Simulation summary

Task: estimate the DFT-r2SCAN result for In2AlNSb2 (space group I-4m2).
Answer: N(E) within ~0.2 eV of E_F 0.267 states/eV per atom

Task: estimate the DFT-r2SCAN result for AuSn2Bi2 (space group C222).
Answer: N(E) within ~0.2 eV of E_F 0.512 states/eV per atom

Q: What does PBE+D3(BJ) give for ZrSeTe (space group P3m1)?
A: The N(E) within ~0.2 eV of E_F is 0.258 states/eV per atom, the average Fermi velocity is 4.216 10⁵ m/s, the isotropic shear modulus μ (Hill approximation) is 23.86 GPa, the Hill-averaged Young's modulus is 57.49 GPa, the C11 is 82.56 GPa and the C12 is 16.52 GPa.

Q: What does DFT-PBEsol give for FeAl (space group Pm-3m) (-1% biaxial strain in the (001) plane)?
A: The N(E) within ~0.2 eV of E_F is 1.113 states/eV per atom, the average Fermi velocity is 3.043 10⁵ m/s, the spin polarization near the Fermi level is -76.05 % and the largest single-site spin moment (m_max) is 0.753 μB.
Experiment gives unstrained FeAl (Pm-3m) an ordered moment of 0 μB (for Fe).

Q: What does LDA+SOC give for 2H-Ag?
A: The N(E) within ~0.2 eV of E_F is 0.298 states/eV per atom and the average Fermi velocity is 12.49 10⁵ m/s.

Q: What does DFT-PBEsol give for TaCr3VN5 (space group Cm, no. 8) (ε_[010] = +1.2%, uniaxial)?
A: The N(E) within ~0.2 eV of E_F is 0.703 states/eV per atom, the energy relative to the unstrained structure is 2.156 meV atom⁻¹ and the stress along the uniaxial loading direction (positive for tension) is 6.796 GPa.

Task: estimate the DFT-PBE result for Fe3PbSn (space group R-3m, no. 166) (sheared by +1.8% between the [0001] and [1-100] axes).
Answer: N(E) within ~0.2 eV of E_F 0.570 states/eV per atom, spin polarization near the Fermi level -3.30 %, largest single-site spin moment (m_max) 2.240 μB, energy relative to the unstrained structure 0.808 meV atom⁻¹ and σ_shear 0.818 GPa

Task: estimate the DFT-PBEsol result for a sheet of WZrS4.
Answer: N(E) within ~0.2 eV of E_F 0.578 states/eV per atom

Task: estimate the DFT-PBE result for RhGe (space group P63mc, no. 186).
Answer: N(E) within ~0.2 eV of E_F 0.519 states/eV per atom and relative total energy (Pm-3m phase taken as zero) 307.3 meV atom⁻¹

Q: What does DFT-PBEsol give for Ti3CN2 (space group P-3m1, no. 164) (biaxially strained by -0.8% in the (0001) plane)?
A: The N(E) within ~0.2 eV of E_F is 0.379 states/eV per atom.

Task: estimate the DFT-PBE result for Ni3Al2Sb2 (space group Cm, no. 8) (sheared by +1.2% between the [001] and [010] axes).
Answer: N(E) within ~0.2 eV of E_F 0.419 states/eV per atom, energy relative to the unstrained structure 0.488 meV atom⁻¹ and σ_shear 0.789 GPa

Task: estimate the PW91 result for TlGaOSe (space group Pmm2, no. 25).
Answer: N(E) within ~0.2 eV of E_F 0.194 states/eV per atom and average Fermi velocity 8.888 10⁵ m/s

Q: What does DFT-PBE give for EuCaMn4P4 (space group P2/m, no. 10) (remark: doubtful)?
A: The N(E) within ~0.2 eV of E_F is 0.701 states/eV per atom and the spin polarization near the Fermi level is 22.72 %.

Task: estimate the LAK result for L12 Ni3Fe (space group Pm-3m).
Answer: N(E) within ~0.2 eV of E_F 0.501 states/eV per atom, average Fermi velocity 4.222 10⁵ m/s, spin polarization near the Fermi level -50.64 % and largest single-site spin moment (m_max) 3.284 μB
When Ni3Fe (Pm-3m) is measured, the ordered moment is 2.97 μB (Cu3Au type (L1_2), for Fe, 298 K, neutron diffraction and magnetization).

Q: What does DFT-PBE give for Hg2TeS (space group Fmmm, no. 69) (under 4 GPa)?
A: The N(E) within ~0.2 eV of E_F is 0.458 states/eV per atom.

Task: estimate the DFT-PBE result for GaAl (space group P-3m1, no. 164) (+3.6% equibiaxial strain in (0001), other strain components zero).
Answer: N(E) within ~0.2 eV of E_F 0.411 states/eV per atom and ⟨σ_∥⟩ (tension positive) 4.084 GPa

Task: estimate the DFT-r2SCAN result for HfWC2 (space group R-3m, no. 166) (biaxially strained by +1.2% in the (11-20) plane).
Answer: N(E) within ~0.2 eV of E_F 0.265 states/eV per atom, average Fermi velocity 6.331 10⁵ m/s, energy relative to the unstrained structure 6.558 meV atom⁻¹ and ⟨σ_∥⟩ (tension positive) 7.765 GPa

Task: estimate the DFT-PBE result for CoAgAl2 (space group P4/mmm, no. 123) (biaxially strained by -1.2% in the (001) plane).
Answer: N(E) within ~0.2 eV of E_F 0.325 states/eV per atom, average Fermi velocity 6.807 10⁵ m/s, spin polarization near the Fermi level 20.41 % and largest single-site spin moment (m_max) 0.514 μB

Task: estimate the DFT-PBEsol result for MnB2 (space group P6/mmm) (on the lattice of TiB2).
Answer: N(E) within ~0.2 eV of E_F 0.561 states/eV per atom, average Fermi velocity 3.239 10⁵ m/s, spin polarization near the Fermi level 10.92 % and largest single-site spin moment (m_max) 2.209 μB
When unstrained MnB2 (P6/mmm) is measured, the ordered moment is 2.6 μB (powder, for Mn, neutron diffraction).

Q: What does DFT-PBE give for h-TiAl2 (ε_[010] = +2%, uniaxial)?
A: The N(E) within ~0.2 eV of E_F is 0.457 states/eV per atom, the energy relative to the unstrained structure is 3.479 meV atom⁻¹ and the stress along the uniaxial loading direction (positive for tension) is 3.506 GPa.

Q: What does DFT-PBE give for NaVS2 (space group R3m, no. 160)?
A: The N(E) within ~0.2 eV of E_F is 1.064 states/eV per atom, the average Fermi velocity is 0.769 10⁵ m/s, the spin polarization near the Fermi level is 100 % and the largest single-site spin moment (m_max) is 1.791 μB.

Q: What does optB86b-vdW give for Th2BiN2 (space group I4/mmm, no. 139) (under 4 GPa)?
A: The N(E) within ~0.2 eV of E_F is 0.198 states/eV per atom.

Task: estimate the DFT-PBE result for TiHfCN (space group P4/mmm, no. 123) (biaxially strained by +1% in the (001) plane).
Answer: N(E) within ~0.2 eV of E_F 0.287 states/eV per atom, average Fermi velocity 6.789 10⁵ m/s, energy relative to the unstrained structure 4.327 meV atom⁻¹ and ⟨σ_∥⟩ (tension positive) 6.021 GPa

Task: estimate the DFT-PBEsol result for RuFe4 (space group Fmmm, no. 69) (sheared by +5.4% between the [001] and [100] axes).
Answer: N(E) within ~0.2 eV of E_F 0.960 states/eV per atom, spin polarization near the Fermi level 13.64 %, largest single-site spin moment (m_max) 2.371 μB, energy relative to the unstrained structure 14.95 meV atom⁻¹ and σ_shear 7.631 GPa

Q: What does WC give for WMoC (space group P3m1, no. 156)?
A: The N(E) within ~0.2 eV of E_F is 0.464 states/eV per atom and the average Fermi velocity is 6.583 10⁵ m/s.

Task: estimate the LAK result for TiCo (space group R-3m).
Answer: N(E) within ~0.2 eV of E_F 0.966 states/eV per atom and average Fermi velocity 3.759 10⁵ m/s

Q: What does DFT (LDA) give for Co2NiSi6 (space group Immm, no. 71)?
A: The N(E) within ~0.2 eV of E_F is 0.207 states/eV per atom.

Q: What does PW91 give for a sheet of SnSeTe?
A: The N(E) within ~0.2 eV of E_F is 0.630 states/eV per atom.

Q: What does rSCAN give for VWN2 (space group P3m1, no. 156)?
A: The N(E) within ~0.2 eV of E_F is 0.568 states/eV per atom, the average Fermi velocity is 2.506 10⁵ m/s, the spin polarization near the Fermi level is 59.21 % and the largest single-site spin moment (m_max) is 0.828 μB.

Task: estimate the DFT-PBEsol result for NbOTe (space group Pmn21, no. 31).
Answer: N(E) within ~0.2 eV of E_F 0.628 states/eV per atom

Q: What does DFT-PBEsol give for WC (space group P63mc, no. 186) (lattice fixed to that of WN)?
A: The N(E) within ~0.2 eV of E_F is 0.259 states/eV per atom, the average Fermi velocity is 3.831 10⁵ m/s, the C11 is 357.9 GPa, the C12 is 357.4 GPa, the C13 is 257.1 GPa and the C33 is 683.4 GPa.

Q: What does DFT (LDA) give for ZrSnSe4 (space group C2/m, no. 12) (remark: doubtful)?
A: The N(E) within ~0.2 eV of E_F is 0.280 states/eV per atom.